Al6GaN8Y [P-42m] was studied in r²SCAN, where its lattice constant a equals 4.504 Å and its lattice constant c equals 8.981 Å.
Within r²SCAN, Cu2Mg4Ni [R-3m] is found to have a lattice constant a of 4.355 Å, a lattice constant c of 21.18 Å, a density of 4.052 g/cm³, a mean distance to the nearest neighbour of 2.618 Å and a shortest distance between two atoms of 2.568 Å.
Within r²SCAN, Bi substituting for Zn in ZnSeO3 [Pnma] (1 in 8) is found to have a lattice constant a of 6.108 Å, a lattice constant b of 7.695 Å, a lattice constant c of 5.159 Å, a mean distance from the doped site to its 6 nearest neighbours of 2.469 Å and a change in volume per atom of 5.741 %.
Al5Ga2InN8 [Pmm2] was studied in r²SCAN, where its lattice constant a equals 2.946 Å, its lattice constant b equals 8.361 Å and its lattice constant c equals 5.924 Å.
Within r²SCAN, Co3GaGe2 [P6/mmm] is found to have a lattice constant a of 4.955 Å and a lattice constant c of 3.831 Å.
Te substituting for Sb in Sr2ZnSb2 [Ibam] (1 in 12) was studied in r²SCAN, where its lattice constant a equals 6.897 Å, its lattice constant b equals 13.62 Å, its lattice constant c equals 6.810 Å, its mean distance from the doped site to its 2 nearest neighbours equals 2.951 Å and its change in volume per atom equals 0.049 %.
Within r²SCAN, Ge9Si7 [Cm] is found to have a lattice constant a of 13.04 Å, a lattice constant b of 3.938 Å and a lattice constant c of 13.62 Å.
Within r²SCAN, Ir3NiPt2 [P-1] is found to have a lattice constant a of 2.725 Å, a lattice constant b of 5.402 Å, a lattice constant c of 6.034 Å, a density of 20.24 g/cm³, a mean distance to the nearest neighbour of 2.660 Å and a mean distance from Ni to its 12 nearest neighbours of 2.685 Å.
Substitutional Pb on the Al site in AlRh3 [I4/mmm] (on 1 of 8 sublattice sites) was studied in r²SCAN, where its lattice constant a equals 3.864 Å, its lattice constant c equals 7.470 Å, its mean distance from the doped site to its 12 nearest neighbours equals 2.781 Å and its change in volume per atom equals 2.018 %.
Within PBEsol, Bi substituting for Sn in Pb5Sn2Se7 [P-1] (1 in 4) is found to have a lattice constant a of 6.070 Å, a lattice constant b of 7.441 Å, a lattice constant c of 9.596 Å, a mean distance from the doped site to its 6 nearest neighbours of 2.978 Å and a change in volume per atom of 0.714 %.
Cd substituting for Ta in TaPd [P4/nmm] (1 in 16) was studied in r²SCAN, where its lattice constant a equals 3.281 Å, its lattice constant c equals 6.103 Å, its mean distance from the doped site to its 14 nearest neighbours equals 2.997 Å and its change in volume per atom equals 0.231 %.
Substitutional Ga on the Al site (site 3 of 3) in Al3InO8Zn2 [P1] (on 1 of 6 sublattice sites) was studied in PBEsol, where its lattice constant a equals 3.163 Å, its lattice constant b equals 5.524 Å, its lattice constant c equals 8.695 Å, its mean distance from the doped site to its 5 nearest neighbours equals 1.913 Å and its change in volume per atom equals 1.179 %.
In the lab, O4Pt3 (Pm-3n) shows a = 5.585 Å. In the lab, O4Pt3 (cubic) shows a density of 12.3 g/cm³. Within r²SCAN, O4Pt3 [Pm-3n] is found to have a lattice constant a of 5.594 Å, a density of 12.31 g/cm³, a mean distance to the nearest neighbour of 1.978 Å and a shortest distance between two atoms of 1.978 Å.
Within r²SCAN, Al2AsGa4Sb5 [P1] is found to have a lattice constant a of 4.295 Å, a lattice constant b of 8.585 Å and a lattice constant c of 9.598 Å.
Within r²SCAN, Mo5Nb [C2/m] is found to have a lattice constant a of 9.509 Å, a lattice constant b of 4.489 Å, a lattice constant c of 5.500 Å, a density of 9.924 g/cm³, a mean distance to the nearest neighbour of 2.737 Å and a β of the conventional cell of 125.3 °.
Cl4HgK2 [C2/m] was studied in HSE06, where its lattice constant a equals 14.49 Å, its lattice constant b equals 4.258 Å, its lattice constant c equals 7.975 Å, its density equals 3.301 g/cm³, its mean distance to the nearest neighbour equals 2.768 Å and its β of the conventional cell equals 120.7 °.